We ran PET-MAD-S 1.6 (machine-learned potential) on Zn₄P₂S (P4/mmm) and found that its energy of formation is -0.06 eV/atom.
When Li₆Hf₂Se₇ (lithium hafnium selenide) (C2/c) is calculated with revPBE (remark: doubtful: it includes the strain energy of another functional's geometry), the energy of formation is -1.23 eV/atom.
We ran DFT (r2SCAN) on PtCo3Si4 (Amm2) (remark: doubtful: it includes the strain energy of another functional's geometry) and found that its energy of formation is -0.36 eV/atom.
When Al4B4N7P (Pmm2) is calculated with MACE-MPA-0 (machine-learned potential) (remark: doubtful: it includes the strain energy of another functional's geometry), the energy of formation is -0.60 eV/atom.
We ran DFT (PBE) on Cs₄TiSnCl₁₂ (cesium titanium tin chloride) (P4/mmm) and found that its energy of formation is -1.76 eV/atom.
We ran SevenNet-l3i5 (machine-learned potential) on γ-AlTi and found that its energy of formation is -0.45 eV/atom. In experiments on AlTi (P4/mmm), the formation enthalpy is -72.7 kJ/mol.
When Mn₂RuCoGe₂ (manganese ruthenium cobalt germanide) (P6̄m2) is calculated with DFT (PBEsol), the energy of formation is -0.15 eV/atom.
When Li₂H₂PCl (Pm) is calculated with PBE+D3(BJ), the energy of formation is -0.68 eV/atom.